Computed values

- hexagonal Ba1 Co2 Ga9 (P6/mmm): r2SCAN meta-GGA lattice constant a 7.834 Å, lattice constant c 3.950 Å
- akimotoite (MgSiO3) (R-3), Fe substituting for Si, 12.5% Fe: r2SCAN meta-GGA (remark: doubtful: the run may have ended in a false, metastable or unconverged electronic or spin state) lattice constant a 4.766 Å, lattice constant c 13.58 Å, mean distance from the doped site to its 6 nearest neighbours 1.919 Å, change in volume per atom 1.625 %
- La6As2P3Se (P-1): r2SCAN meta-GGA lattice constant a 4.320 Å, lattice constant b 8.664 Å, lattice constant c 9.672 Å
- orthorhombic Co1 Cu1 Pt4 W2 (Pmmm), manganese at the copper position, 1-in-4 replacement: r2SCAN meta-GGA lattice constant a 3.837 Å, lattice constant b 3.840 Å, lattice constant c 7.849 Å, mean distance from the doped site to its 12 nearest neighbours 2.739 Å, change in volume per atom 0.210 %
- CdTiAlGa (Pmm2): r2SCAN meta-GGA lattice constant a 3.961 Å, lattice constant b 4.105 Å, lattice constant c 8.217 Å, density 6.388 g/cm³, mean distance to the nearest neighbour 2.839 Å, mean distance from Cd to its 12 nearest neighbours 2.870 Å
- monoclinic ordered Mg0.2Cd0.4Hg0.4Te (Cm): r2SCAN meta-GGA lattice constant a 8.025 Å, lattice constant b 4.634 Å, lattice constant c 19.03 Å
- trigonal ordered Hg0.25Zn0.75Se0.25Te0.75 (P3m1), bismuth at the tellurium position (next to 1 Hg and 3 Zn), 1-in-12 replacement: r2SCAN meta-GGA lattice constant a 4.299 Å, lattice constant c 14.36 Å, mean distance from the doped site to its 4 nearest neighbours 2.671 Å, change in volume per atom 0.030 %
- Ni3GeS4 (I-42m), Sb substituting for Ni (site 1 of 2), 1 in 12: DFT (PBEsol) lattice constant a 5.110 Å, lattice constant c 10.41 Å, mean distance from the doped site to its 4 nearest neighbours 2.589 Å, change in volume per atom 4.120 %
- trigonal Ga2 Mg3 Pd1 Y3 (P31m), calcium at the yttrium position, 1-in-9 replacement: r2SCAN meta-GGA lattice constant a 7.356 Å, lattice constant c 4.304 Å, mean distance from the doped site to its 11 nearest neighbours 3.270 Å, change in volume per atom 0.655 %
- Ba2SrPd9 (C2/m): r2SCAN meta-GGA lattice constant a 9.564 Å, lattice constant b 5.522 Å, lattice constant c 9.648 Å
- monoclinic Co2 Cu1 Mn1 N1 (P2/m), zinc at the copper position, 1-in-6 replacement: DFT (PBEsol) lattice constant a 3.690 Å, lattice constant b 3.686 Å, lattice constant c 3.714 Å, mean distance from the doped site to its 12 nearest neighbours 2.608 Å, change in volume per atom 0.094 %
- Zn2In3 (P4/mbm): r2SCAN meta-GGA lattice constant a 7.156 Å, lattice constant c 4.261 Å, density 7.233 g/cm³, mean distance to the nearest neighbour 2.751 Å, shortest distance between two atoms 2.517 Å
- Sc4SeS3 (Pm-3m), Hf substituting for Sc (next to 6 S), 1 in 16: r2SCAN meta-GGA lattice constant a 5.279 Å, mean distance from the doped site to its 6 nearest neighbours 2.629 Å, change in volume per atom -0.383 %
- trigonal Al9 Cu4 Ni2 (P-3m1): r2SCAN meta-GGA lattice constant a 4.088 Å, lattice constant c 14.69 Å
- cubic Al1 Cu1 Rh1 Sc1 (F-43m), manganese at the rhodium position, 1-in-8 replacement: r2SCAN meta-GGA lattice constant a 6.210 Å, mean distance from the doped site to its 8 nearest neighbours 2.733 Å, change in volume per atom 0.707 %
- hexagonal C4 Ce2 F1 Na3 O12 (P6_3/mmc): DFT (PBEsol) lattice constant a 5.059 Å, lattice constant c 22.55 Å, density 4.043 g/cm³, mean distance to the nearest neighbour 1.598 Å, mean distance from Na to its 6 nearest neighbours 2.529 Å; vs measured: a = 5.061, c = 22.82 Å (diffraction)
- tetragonal In2 Pd9 Y1 (P4/mmm), nickel at the palladium position (site 4 of 4), 1-in-18 replacement: r2SCAN meta-GGA lattice constant a 4.030 Å, lattice constant c 12.02 Å, mean distance from the doped site to its 12 nearest neighbours 2.830 Å, change in volume per atom -0.767 %
- MgFe2 (Fd-3m): DFT (PBEsol) lattice constant a 6.758 Å
- trigonal ordered Ga0.625Al0.375Te0.125Se0.875 (P3m1), phosphorus at the selenium position (site 3 of 7), 1-in-21 replacement: r²SCAN+D3(BJ) lattice constant a 3.800 Å, lattice constant c 32.13 Å, mean distance from the doped site to its 3 nearest neighbours 2.322 Å, change in volume per atom -1.081 %
- Ta2Ru (I4/mmm): r2SCAN meta-GGA lattice constant a 3.181 Å, lattice constant c 9.761 Å, density 15.56 g/cm³, mean distance to the nearest neighbour 2.755 Å, shortest distance between two atoms 2.755 Å
- Gd6BiO12 (R-3): DFT (PBEsol) lattice constant a 9.957 Å, lattice constant c 9.413 Å
- orthorhombic Cd6 S1 Se2 Te3 (Pmm2): HSE06 hybrid DFT lattice constant a 4.470 Å, lattice constant b 13.41 Å, lattice constant c 6.286 Å
- tetragonal F3 K1 Mn1 (I4/mcm): DFT (PBEsol) (remark: not the ground state) lattice constant a 5.866 Å, lattice constant c 8.417 Å, density 3.463 g/cm³, mean distance to the nearest neighbour 2.228 Å, mean distance from K to its 12 nearest neighbours 2.953 Å; vs measured: a = 5.885, c = 8.376 Å (tetragonal, below Tc1, 95 K); F3 K1 Mn1 (perovskite, Pm-3m): density = 3.409 g/cm³ (single crystal, 298 K, X-ray density)
- 2H-YCuO2, strontium at the yttrium position, 1-in-8 replacement: r2SCAN meta-GGA lattice constant a 3.559 Å, lattice constant c 11.38 Å, mean distance from the doped site to its 6 nearest neighbours 2.460 Å, change in volume per atom 1.946 %